ordered Cd0.6Hg0.4Te (#119) was studied in hybrid DFT (HSE06), where its calculated band-gap energy equals 0.8 eV.
CaSrSb2As2 (#6) (cell parameters taken from BaSrSb2As2) was studied in TM (remark: doubtful), where its average DOS within approximately ±0.2 eV of the Fermi level equals 0.264 states/eV per atom.
Within HSE06+D3(BJ), AuSbS2 (#62) is found to have a calculated band-gap energy of 1.5 eV.
Within DFT (r2SCAN), ordered Sc0.5In0.5N (#59) (uniaxial strain ε = -2% along [001]) (remark: without LO-TO splitting) is found to have a maximum zone-center phonon frequency (no LO-TO splitting) of 602 cm^-1.
When unstrained ZnO (P63mc) is measured, the highest zone-centre phonon is 551.7 cm⁻¹ (single crystal, 10 K, inelastic neutron scattering). Within PET-OMat-S (machine-learned potential), ZnO (#156) (ε_biax = +2.4% in the (0001) plane) (remark: without LO-TO splitting) is found to have a maximum zone-center phonon frequency (no LO-TO splitting) of 504 cm^-1.
Within OFR2, Rh2ZnAl (Fm-3m) is found to have a calculated band-gap energy of 0.0 eV.
Within DFT (r2SCAN), Cu7Ga (Fm-3m) is found to have an E_f of -0.1 eV atom⁻¹.
Within TPSS, YNb2Al4 (#139) is found to have an average DOS within approximately ±0.2 eV of the Fermi level of 0.528 states/eV per atom.
In3GaN2As2 (Cmm2) was studied in DFT (r2SCAN), where its lowest zone-centre optic mode frequency (negative when imaginary) equals 70.46 cm^-1.
Within PBEsol+DMFT, Ru3Ni3Ge2Si (#189) is found to have a calculated band-gap energy of 0.0 eV.
Within MACE-MPA-0 (machine-learned potential), K2PbSnCl6 (#146) is found to have an average volume per atom of 34 A^3/atom.
Within PET-MAD-S 1.6 (machine-learned potential), Mo2Ru (P-3m1) is found to have a lowest zone-centre optic mode frequency (negative when imaginary) of 142.5 cm^-1.